Task: estimate the DFT (PBEsol) result for ordered GaP0.5Sb0.5 [P-4m2] (under biaxial strain of +2% in the (001) plane).
Answer: cell volume per atom 24.6 Å3/atom

Task: estimate the MACE-MPA-0 (machine-learned potential) result for ordered Zr0.125Ti0.875Si [Pmmm] (ε_[100] = +2%, uniaxial).
Answer: ΔE vs. the undeformed cell 0.771 meV per atom and longitudinal stress in uniaxial tension (+) or compression (−) 0.897 GPa

Task: estimate the RPBE result for Pb4S4Se4Zn [R3m].
Answer: cell volume per atom 30.9 Å3/atom

Task: estimate the GLLB-SC result for TiGeN2O [Cc] (+1.5% shear strain between [001] and [100]).
Answer: hole effective mass (harmonic mean over directions) 2.551 m_e

Task: estimate the DFT (PBE) result for ordered HfSn0.5Ge0.5O4 [Immm].
Answer: effective mass of electrons 0.34 m_e

Q: What does HSE06@PBE give for ordered Sn0.25Ge0.5Si0.25O2 [Pmmm] (ε_[010] = -2%, uniaxial)?
A: The theoretical lowest direct bandgap is 3.109 eV.

Task: estimate the DFT (PBEsol) result for Co3Mn [Pm-3m].
Answer: density of states within about 0.2 eV of the Fermi energy 1.406 states/eV per atom, ⟨vF⟩ 2.796 10⁵ m/s, spin polarisation in the vicinity of the Fermi level 35.90 %, GH 164.9 GPa, polycrystalline Young's modulus (Hill) 381.6 GPa and elastic stiffness coefficient c11 327.6 GPa

Q: What does r2SCAN meta-GGA give for Ca2FePO6 [Cmc21]?
A: The total magnetic moment per atom is 0.00 Bohr magnetons per atom.

Experimentally, SiC (P63mc) has a static permittivity of 9.7 (6H, 298 K).
Task: estimate the DFT (PBE) result for moissanite-6H (carborundum).
Answer: ε(0) 10.5

In the lab, unstrained PdSe2 (Pbca) shows a volume of 21.20 Å³/atom (diffraction).
Task: estimate the PET-MAD-S 1.6 (machine-learned potential) result for pyrite palladium diselenide (ε_[111] = -2%, uniaxial).
Answer: cell volume per atom 20.4 Å3/atom

Q: What does optB88-vdW give for ordered In0.5Al0.5N [P3m1]?
A: The cell volume per atom is 13.5 Å3/atom.

Q: What does revTPSS give for HfO8Si2Sn [Immm] (remark: doubtful: it includes the strain energy of another functional's geometry)?
A: The E_f is -2.54 eV/atom.